Calculated properties

AgAlS₂Se₂Zn₂ [Fmm2, no. 42] by r2SCAN+D3(BJ) -> E_form -0.87 eV atom⁻¹
Ba2ScRuO6 [Fm-3m] by MGGAC (remark: not the ground state) -> maximum local spin moment 2.114 μB [experiment: ordered moment = 2.04 μB (for Ru, 3 K, neutron powder diffraction)]
GaIn₃SSe₃ [Cm, no. 8], +1% [001] uniaxial strain by HSE06+D3(BJ) -> calculated band-gap energy 1.28 eV
AuC₂Hf₄Si [P6̄m2, no. 187] by PET-MAD-S 1.6 (machine-learned potential) -> bulk elastic modulus 153 GPa
digallium pentatelluride (Ga₂Te₅) [I4/m, no. 87], under biaxial strain of -1.2% in the (001) plane by WC -> mean atomic volume 30.0 Å³ per atom
AlHg₂LiSe₄ [I4̄, no. 82] by AM05 -> hole effective mass (harmonic mean over directions) 0.341 mₑ
MgZn3Ge4As8 [P1] by DFT-HSE06 -> D_calc 4.947 g/cm^3, mean nearest-neighbor separation 2.446 Å, a 6.628 Å, cell parameter along the b axis 6.940 Å, lattice constant c 8.104 Å, average distance from Zn to its 4 nearest neighbors 2.485 Å
CsORb [F4̄3m, no. 216] by DFT-PBEsol -> average electron effective mass 0.33 mₑ